Measurements on unstrained Si3N4 (Fd-3m) find a band gap of 4.85 eV (powder, soft X-ray emission and absorption).
Task: estimate the HSE06@PBE result for β-Si3N4 (space group P63/m, no. 176) (-2.25% biaxial strain in the (10-10) plane, other dimensions held).
Answer: calculated smallest valence-to-conduction band gap at the same k-point 6.335 eV

Q: What does HSE06 give for monoclinic ZrPb2GeN4 (space group Cm, no. 8)?
A: The calculated smallest valence-to-conduction band gap at the same k-point is 2.964 eV.

Task: estimate the revPBE result for monoclinic GaY3N4 (space group C2/m, no. 12) (at 6 GPa).
Answer: calculated smallest valence-to-conduction band gap at the same k-point 1.347 eV

As measured, unstrained Al2O3 (corundum, R-3c) has a band gap of 9.1 eV (300 K, normal-incidence specular reflectance).
Task: estimate the PBEsol result for rhombohedral Al2O3 (space group R-3, no. 148) (-3% biaxial strain in the (0001) plane).
Answer: calculated smallest valence-to-conduction band gap at the same k-point 6.231 eV

Task: estimate the PBE0@PBE result for a sheet of MoWSe4 (on the lattice of WMoS4).
Answer: calculated smallest valence-to-conduction band gap at the same k-point 2.593 eV

Task: estimate the HSE06@PBE result for tetragonal Ag2SrO2 (space group I41/amd, no. 141).
Answer: calculated smallest valence-to-conduction band gap at the same k-point 2.613 eV

Q: What does HSE06@PBE give for a sheet of BN?
A: The calculated smallest valence-to-conduction band gap at the same k-point is 6.135 eV.

When unstrained TiZrO4 (alloy, Pbcn) is measured, the band gap is 3.65 eV (diffuse reflectance at room temperature).
Q: What does PBE give for TiZrO4 (space group P21) (on the lattice of HfZrO4)?
A: The calculated smallest valence-to-conduction band gap at the same k-point is 2.803 eV.